Simulation summary

| Formula | Symmetry | Functional | Average volume per atom [Å^3/atom] | lab value |
|---|---|---|---|---|
| Rh2AgCu3 | P4/mmm | r²SCAN | 13.3 | - |
| Pd3Au2In2 | C2/m | BEEF-vdW | 18.1 | - |
| Mg4ZnSeTe4 | Cm | r²SCAN | 31.1 | - |
| Ca2SnO4 | Pbam | PBEsol+D3(BJ) | 12.8 | volume 13.02 Å³/atom (diffraction) |